GaSiO3 in P-31m, no. 162, temperature: 300 by Boltzmann equation in PBEsol → average lattice thermal conductivity at room temperature from the Boltzmann transport equation (PBEsol) 39.07 W m-1 K-1, lowest directional κ_L at room temperature from the PBEsol phonon Boltzmann transport equation 26.90 W m-1 K-1, ratio of highest to lowest directional lattice thermal conductivity at room temperature from the Boltzmann transport equation with PBEsol 1.68, phonon ⟨Γ/ω⟩ at room temperature (PBEsol, BTE) 0.80 %, interband tunnelling share of κ_lat at room temperature (Boltzmann equation, PBEsol functional) 1.00 %
MgGa2Te2Se2 in C2, no. 5, temperature: 300 by Boltzmann equation in PBEsol → average lattice thermal conductivity at room temperature from the Boltzmann transport equation (PBEsol) 3.56 W m-1 K-1, lowest directional κ_L at room temperature from the PBEsol phonon Boltzmann transport equation 3.13 W m-1 K-1, ratio of highest to lowest directional lattice thermal conductivity at room temperature from the Boltzmann transport equation with PBEsol 1.28, phonon ⟨Γ/ω⟩ at room temperature (PBEsol, BTE) 1.10 %, interband tunnelling share of κ_lat at room temperature (Boltzmann equation, PBEsol functional) 2.00 %
wurtzite-stannite Cu2CdGeS4, temperature: 300 by Boltzmann equation in PBEsol → average lattice thermal conductivity at room temperature from the Boltzmann transport equation (PBEsol) 5.25 W m-1 K-1, lowest directional κ_L at room temperature from the PBEsol phonon Boltzmann transport equation 4.55 W m-1 K-1, ratio of highest to lowest directional lattice thermal conductivity at room temperature from the Boltzmann transport equation with PBEsol 1.28, phonon ⟨Γ/ω⟩ at room temperature (PBEsol, BTE) 1.91 %, interband tunnelling share of κ_lat at room temperature (Boltzmann equation, PBEsol functional) 2.07 %
Cu2HgSnSeS3 in Cm, temperature: 300 by Boltzmann equation in PBEsol (remark: without scattering by electrons) → average lattice thermal conductivity at room temperature from the Boltzmann transport equation (PBEsol) 2.20 W m-1 K-1, lowest directional κ_L at room temperature from the PBEsol phonon Boltzmann transport equation 1.67 W m-1 K-1, ratio of highest to lowest directional lattice thermal conductivity at room temperature from the Boltzmann transport equation with PBEsol 1.49
HoOF in R-3m, no. 166, temperature: 300 by Boltzmann equation in PBEsol → average lattice thermal conductivity at room temperature from the Boltzmann transport equation (PBEsol) 6.01 W m-1 K-1, lowest directional κ_L at room temperature from the PBEsol phonon Boltzmann transport equation 4.45 W m-1 K-1, ratio of highest to lowest directional lattice thermal conductivity at room temperature from the Boltzmann transport equation with PBEsol 1.53, phonon ⟨Γ/ω⟩ at room temperature (PBEsol, BTE) 3.10 %, interband tunnelling share of κ_lat at room temperature (Boltzmann equation, PBEsol functional) 5.00 %
NaLa4S5 in I4/m, no. 87, temperature: 300 by Boltzmann equation in PBEsol (remark: without scattering by electrons; metallic, and in good metals electrons carry most of the heat; the lattice part leaves out scattering by electrons, so may be too high) → average lattice thermal conductivity at room temperature from the Boltzmann transport equation (PBEsol) 16.54 W m-1 K-1, lowest directional κ_L at room temperature from the PBEsol phonon Boltzmann transport equation 13.45 W m-1 K-1, ratio of highest to lowest directional lattice thermal conductivity at room temperature from the Boltzmann transport equation with PBEsol 1.69
BiTaO4 in Pnna, temperature: 300 by Boltzmann equation in PBEsol → average lattice thermal conductivity at room temperature from the Boltzmann transport equation (PBEsol) 3.03 W m-1 K-1, lowest directional κ_L at room temperature from the PBEsol phonon Boltzmann transport equation 2.65 W m-1 K-1, ratio of highest to lowest directional lattice thermal conductivity at room temperature from the Boltzmann transport equation with PBEsol 1.40, phonon ⟨Γ/ω⟩ at room temperature (PBEsol, BTE) 3.06 %, interband tunnelling share of κ_lat at room temperature (Boltzmann equation, PBEsol functional) 18.74 %
BeZnSi2As4 in I-4, no. 82, temperature: 300 by Boltzmann equation in PBEsol → average lattice thermal conductivity at room temperature from the Boltzmann transport equation (PBEsol) 34.91 W m-1 K-1, lowest directional κ_L at room temperature from the PBEsol phonon Boltzmann transport equation 31.70 W m-1 K-1, ratio of highest to lowest directional lattice thermal conductivity at room temperature from the Boltzmann transport equation with PBEsol 1.15, phonon ⟨Γ/ω⟩ at room temperature (PBEsol, BTE) 0.40 %, interband tunnelling share of κ_lat at room temperature (Boltzmann equation, PBEsol functional) 0.00 %
Ga2TeSe2 in I41md, no. 109, temperature: 300 by Boltzmann equation in PBEsol → average lattice thermal conductivity at room temperature from the Boltzmann transport equation (PBEsol) 1.61 W m-1 K-1, lowest directional κ_L at room temperature from the PBEsol phonon Boltzmann transport equation 1.49 W m-1 K-1, ratio of highest to lowest directional lattice thermal conductivity at room temperature from the Boltzmann transport equation with PBEsol 1.13, phonon ⟨Γ/ω⟩ at room temperature (PBEsol, BTE) 2.07 %, interband tunnelling share of κ_lat at room temperature (Boltzmann equation, PBEsol functional) 4.69 %
orthorhombic ZnSiN2 in Pna21, temperature: 300, grain: 20 by Boltzmann equation in PBEsol → average lattice thermal conductivity at room temperature from the Boltzmann transport equation (PBEsol) 52.83 W m-1 K-1, lowest directional κ_L at room temperature from the PBEsol phonon Boltzmann transport equation 47.55 W m-1 K-1, ratio of highest to lowest directional lattice thermal conductivity at room temperature from the Boltzmann transport equation with PBEsol 1.26, phonon ⟨Γ/ω⟩ at room temperature (PBEsol, BTE) 0.73 %, interband tunnelling share of κ_lat at room temperature (Boltzmann equation, PBEsol functional) 0.37 %, average lattice thermal conductivity for a grain size of 20 nm at room temperature (BTE, PBEsol) 4.62 W m-1 K-1
La3ScS6 in R-3, no. 148, temperature: 300 by Boltzmann equation in PBEsol → average lattice thermal conductivity at room temperature from the Boltzmann transport equation (PBEsol) 2.39 W m-1 K-1, lowest directional κ_L at room temperature from the PBEsol phonon Boltzmann transport equation 1.82 W m-1 K-1, ratio of highest to lowest directional lattice thermal conductivity at room temperature from the Boltzmann transport equation with PBEsol 1.47, phonon ⟨Γ/ω⟩ at room temperature (PBEsol, BTE) 1.88 %, interband tunnelling share of κ_lat at room temperature (Boltzmann equation, PBEsol functional) 8.87 %
chalcopyrite CuGaTe2 in I-42d, temperature: 300 by Boltzmann equation in PBEsol → average lattice thermal conductivity at room temperature from the Boltzmann transport equation (PBEsol) 12.89 W m-1 K-1, lowest directional κ_L at room temperature from the PBEsol phonon Boltzmann transport equation 12.89 W m-1 K-1, ratio of highest to lowest directional lattice thermal conductivity at room temperature from the Boltzmann transport equation with PBEsol 1.00, phonon ⟨Γ/ω⟩ at room temperature (PBEsol, BTE) 1.02 %, interband tunnelling share of κ_lat at room temperature (Boltzmann equation, PBEsol functional) 1.42 % [observed: thermal conductivity = 0.064 W/(cm K) (chalcopyrite)]
chalcopyrite ZnSnP2, temperature: 300 by Boltzmann equation in PBEsol → average lattice thermal conductivity at room temperature from the Boltzmann transport equation (PBEsol) 39.06 W m-1 K-1, lowest directional κ_L at room temperature from the PBEsol phonon Boltzmann transport equation 38.57 W m-1 K-1, ratio of highest to lowest directional lattice thermal conductivity at room temperature from the Boltzmann transport equation with PBEsol 1.04, phonon ⟨Γ/ω⟩ at room temperature (PBEsol, BTE) 0.37 %, interband tunnelling share of κ_lat at room temperature (Boltzmann equation, PBEsol functional) 0.41 % [observed: thermal conductivity = 4.2 W/(m K) (polycrystal, 300 K, flash thermal diffusivity)]
MgZnTe2 in P-4m2, temperature: 300 by Boltzmann equation in PBEsol → average lattice thermal conductivity at room temperature from the Boltzmann transport equation (PBEsol) 9.66 W m-1 K-1, lowest directional κ_L at room temperature from the PBEsol phonon Boltzmann transport equation 8.30 W m-1 K-1, ratio of highest to lowest directional lattice thermal conductivity at room temperature from the Boltzmann transport equation with PBEsol 1.25, phonon ⟨Γ/ω⟩ at room temperature (PBEsol, BTE) 1.16 %, interband tunnelling share of κ_lat at room temperature (Boltzmann equation, PBEsol functional) 0.54 %
Hf2InN in P63/mmc, no. 194, temperature: 300, grain: 20 by Boltzmann equation in PBEsol (remark: without scattering by electrons; metallic, and in good metals electrons carry most of the heat; the lattice part leaves out scattering by electrons, so may be too high) → average lattice thermal conductivity at room temperature from the Boltzmann transport equation (PBEsol) 20.38 W m-1 K-1, lowest directional κ_L at room temperature from the PBEsol phonon Boltzmann transport equation 10.95 W m-1 K-1, ratio of highest to lowest directional lattice thermal conductivity at room temperature from the Boltzmann transport equation with PBEsol 2.29, average lattice thermal conductivity for a grain size of 20 nm at room temperature (BTE, PBEsol) 6.41 W m-1 K-1
Ba3BiN in P63/mmc, temperature: 300 by Boltzmann equation in PBEsol → average lattice thermal conductivity at room temperature from the Boltzmann transport equation (PBEsol) 1.28 W m-1 K-1, lowest directional κ_L at room temperature from the PBEsol phonon Boltzmann transport equation 0.74 W m-1 K-1, ratio of highest to lowest directional lattice thermal conductivity at room temperature from the Boltzmann transport equation with PBEsol 3.16, phonon ⟨Γ/ω⟩ at room temperature (PBEsol, BTE) 5.40 %, interband tunnelling share of κ_lat at room temperature (Boltzmann equation, PBEsol functional) 9.31 %
CdInPS in R3m, temperature: 300 by Boltzmann equation in PBEsol → average lattice thermal conductivity at room temperature from the Boltzmann transport equation (PBEsol) 17.90 W m-1 K-1, lowest directional κ_L at room temperature from the PBEsol phonon Boltzmann transport equation 17.21 W m-1 K-1, ratio of highest to lowest directional lattice thermal conductivity at room temperature from the Boltzmann transport equation with PBEsol 1.06, phonon ⟨Γ/ω⟩ at room temperature (PBEsol, BTE) 0.64 %, interband tunnelling share of κ_lat at room temperature (Boltzmann equation, PBEsol functional) 0.32 %
chalcopyrite BeSiAs2 in I-42d, temperature: 300 by Boltzmann equation in PBEsol → average lattice thermal conductivity at room temperature from the Boltzmann transport equation (PBEsol) 115.01 W m-1 K-1, lowest directional κ_L at room temperature from the PBEsol phonon Boltzmann transport equation 114.69 W m-1 K-1, ratio of highest to lowest directional lattice thermal conductivity at room temperature from the Boltzmann transport equation with PBEsol 1.01, phonon ⟨Γ/ω⟩ at room temperature (PBEsol, BTE) 0.21 %, interband tunnelling share of κ_lat at room temperature (Boltzmann equation, PBEsol functional) 0.36 %
clinopyroxene MgGeO3 in C2/c, temperature: 300 by Boltzmann equation in PBEsol → average lattice thermal conductivity at room temperature from the Boltzmann transport equation (PBEsol) 11.21 W m-1 K-1, lowest directional κ_L at room temperature from the PBEsol phonon Boltzmann transport equation 8.70 W m-1 K-1, ratio of highest to lowest directional lattice thermal conductivity at room temperature from the Boltzmann transport equation with PBEsol 1.83, phonon ⟨Γ/ω⟩ at room temperature (PBEsol, BTE) 1.27 %, interband tunnelling share of κ_lat at room temperature (Boltzmann equation, PBEsol functional) 4.64 %
Cd5Se4S in I-4, temperature: 300 by Boltzmann equation in PBEsol → average lattice thermal conductivity at room temperature from the Boltzmann transport equation (PBEsol) 7.34 W m-1 K-1, lowest directional κ_L at room temperature from the PBEsol phonon Boltzmann transport equation 6.87 W m-1 K-1, ratio of highest to lowest directional lattice thermal conductivity at room temperature from the Boltzmann transport equation with PBEsol 1.10, phonon ⟨Γ/ω⟩ at room temperature (PBEsol, BTE) 2.52 %, interband tunnelling share of κ_lat at room temperature (Boltzmann equation, PBEsol functional) 1.71 %
Cd3MnTe4 in I-42m, temperature: 300 by Boltzmann equation in PBEsol (remark: without scattering by spins) → average lattice thermal conductivity at room temperature from the Boltzmann transport equation (PBEsol) 4.30 W m-1 K-1, lowest directional κ_L at room temperature from the PBEsol phonon Boltzmann transport equation 4.15 W m-1 K-1, ratio of highest to lowest directional lattice thermal conductivity at room temperature from the Boltzmann transport equation with PBEsol 1.06
KGe3As3 in Pnma, no. 62, temperature: 300 by Boltzmann equation in PBEsol → average lattice thermal conductivity at room temperature from the Boltzmann transport equation (PBEsol) 1.68 W m-1 K-1, lowest directional κ_L at room temperature from the PBEsol phonon Boltzmann transport equation 0.32 W m-1 K-1, ratio of highest to lowest directional lattice thermal conductivity at room temperature from the Boltzmann transport equation with PBEsol 11.72, phonon ⟨Γ/ω⟩ at room temperature (PBEsol, BTE) 1.83 %, interband tunnelling share of κ_lat at room temperature (Boltzmann equation, PBEsol functional) 6.23 %
LuAuS2 in P63/mmc, no. 194, temperature: 300 by Boltzmann equation in PBEsol → average lattice thermal conductivity at room temperature from the Boltzmann transport equation (PBEsol) 2.12 W m-1 K-1, lowest directional κ_L at room temperature from the PBEsol phonon Boltzmann transport equation 1.97 W m-1 K-1, ratio of highest to lowest directional lattice thermal conductivity at room temperature from the Boltzmann transport equation with PBEsol 1.22, phonon ⟨Γ/ω⟩ at room temperature (PBEsol, BTE) 3.97 %, interband tunnelling share of κ_lat at room temperature (Boltzmann equation, PBEsol functional) 5.24 %
chalcopyrite ZnSiAs2, temperature: 300, grain: 20 by Boltzmann equation in PBEsol → average lattice thermal conductivity at room temperature from the Boltzmann transport equation (PBEsol) 19.24 W m-1 K-1, lowest directional κ_L at room temperature from the PBEsol phonon Boltzmann transport equation 17.48 W m-1 K-1, ratio of highest to lowest directional lattice thermal conductivity at room temperature from the Boltzmann transport equation with PBEsol 1.15, phonon ⟨Γ/ω⟩ at room temperature (PBEsol, BTE) 0.52 %, interband tunnelling share of κ_lat at room temperature (Boltzmann equation, PBEsol functional) 0.83 %, average lattice thermal conductivity for a grain size of 20 nm at room temperature (BTE, PBEsol) 3.52 W m-1 K-1 [observed: thermal conductivity = 0.14 W/(cm K) (300 K)]
triclinic CaGe2O5, temperature: 300, grain: 20 by Boltzmann equation in PBEsol → average lattice thermal conductivity at room temperature from the Boltzmann transport equation (PBEsol) 6.36 W m-1 K-1, lowest directional κ_L at room temperature from the PBEsol phonon Boltzmann transport equation 5.36 W m-1 K-1, ratio of highest to lowest directional lattice thermal conductivity at room temperature from the Boltzmann transport equation with PBEsol 1.41, phonon ⟨Γ/ω⟩ at room temperature (PBEsol, BTE) 1.91 %, interband tunnelling share of κ_lat at room temperature (Boltzmann equation, PBEsol functional) 8.38 %, average lattice thermal conductivity for a grain size of 20 nm at room temperature (BTE, PBEsol) 3.24 W m-1 K-1
KGaSb4 in Pnma, temperature: 300 by Boltzmann equation in PBEsol → average lattice thermal conductivity at room temperature from the Boltzmann transport equation (PBEsol) 0.95 W m-1 K-1, lowest directional κ_L at room temperature from the PBEsol phonon Boltzmann transport equation 0.45 W m-1 K-1, ratio of highest to lowest directional lattice thermal conductivity at room temperature from the Boltzmann transport equation with PBEsol 4.25, phonon ⟨Γ/ω⟩ at room temperature (PBEsol, BTE) 2.20 %, interband tunnelling share of κ_lat at room temperature (Boltzmann equation, PBEsol functional) 8.00 %
Ag2CdSiTe4 in I-42m, temperature: 300 by Boltzmann equation in PBEsol → average lattice thermal conductivity at room temperature from the Boltzmann transport equation (PBEsol) 1.21 W m-1 K-1, lowest directional κ_L at room temperature from the PBEsol phonon Boltzmann transport equation 1.10 W m-1 K-1, ratio of highest to lowest directional lattice thermal conductivity at room temperature from the Boltzmann transport equation with PBEsol 1.15, phonon ⟨Γ/ω⟩ at room temperature (PBEsol, BTE) 4.01 %, interband tunnelling share of κ_lat at room temperature (Boltzmann equation, PBEsol functional) 7.09 %
CdGa4As4S in R3m, temperature: 300, grain: 20 by Boltzmann equation in PBEsol → average lattice thermal conductivity at room temperature from the Boltzmann transport equation (PBEsol) 14.77 W m-1 K-1, lowest directional κ_L at room temperature from the PBEsol phonon Boltzmann transport equation 9.95 W m-1 K-1, ratio of highest to lowest directional lattice thermal conductivity at room temperature from the Boltzmann transport equation with PBEsol 1.73, phonon ⟨Γ/ω⟩ at room temperature (PBEsol, BTE) 0.83 %, interband tunnelling share of κ_lat at room temperature (Boltzmann equation, PBEsol functional) 0.75 %, average lattice thermal conductivity for a grain size of 20 nm at room temperature (BTE, PBEsol) 3.41 W m-1 K-1
CaHf4N6 in Cmcm, no. 63, temperature: 300, grain: 20 by Boltzmann equation in PBEsol → average lattice thermal conductivity at room temperature from the Boltzmann transport equation (PBEsol) 13.21 W m-1 K-1, lowest directional κ_L at room temperature from the PBEsol phonon Boltzmann transport equation 6.64 W m-1 K-1, ratio of highest to lowest directional lattice thermal conductivity at room temperature from the Boltzmann transport equation with PBEsol 3.44, phonon ⟨Γ/ω⟩ at room temperature (PBEsol, BTE) 1.20 %, interband tunnelling share of κ_lat at room temperature (Boltzmann equation, PBEsol functional) 2.70 %, average lattice thermal conductivity for a grain size of 20 nm at room temperature (BTE, PBEsol) 5.17 W m-1 K-1
OsSn in P213, no. 198, temperature: 300 by Boltzmann equation in PBEsol → average lattice thermal conductivity at room temperature from the Boltzmann transport equation (PBEsol) 2.49 W m-1 K-1, lowest directional κ_L at room temperature from the PBEsol phonon Boltzmann transport equation 2.49 W m-1 K-1, ratio of highest to lowest directional lattice thermal conductivity at room temperature from the Boltzmann transport equation with PBEsol 1.00, phonon ⟨Γ/ω⟩ at room temperature (PBEsol, BTE) 1.96 %, interband tunnelling share of κ_lat at room temperature (Boltzmann equation, PBEsol functional) 5.29 %
wurtsalt ZnZrN2 in P3m1, no. 156, temperature: 300 by Boltzmann equation in PBEsol → average lattice thermal conductivity at room temperature from the Boltzmann transport equation (PBEsol) 8.08 W m-1 K-1, lowest directional κ_L at room temperature from the PBEsol phonon Boltzmann transport equation 6.72 W m-1 K-1, ratio of highest to lowest directional lattice thermal conductivity at room temperature from the Boltzmann transport equation with PBEsol 1.30, phonon ⟨Γ/ω⟩ at room temperature (PBEsol, BTE) 3.49 %, interband tunnelling share of κ_lat at room temperature (Boltzmann equation, PBEsol functional) 2.84 %
Mg2SiO4 in Fd-3m, no. 227, temperature: 300, grain: 20 by Boltzmann equation in PBEsol → average lattice thermal conductivity at room temperature from the Boltzmann transport equation (PBEsol) 30.19 W m-1 K-1, lowest directional κ_L at room temperature from the PBEsol phonon Boltzmann transport equation 30.19 W m-1 K-1, ratio of highest to lowest directional lattice thermal conductivity at room temperature from the Boltzmann transport equation with PBEsol 1.00, phonon ⟨Γ/ω⟩ at room temperature (PBEsol, BTE) 0.88 %, interband tunnelling share of κ_lat at room temperature (Boltzmann equation, PBEsol functional) 2.40 %, average lattice thermal conductivity for a grain size of 20 nm at room temperature (BTE, PBEsol) 9.94 W m-1 K-1 [observed: Mg2SiO4 (forsterite, Pnma): thermal conductivity = 5.15 W/(m K) (295 K)]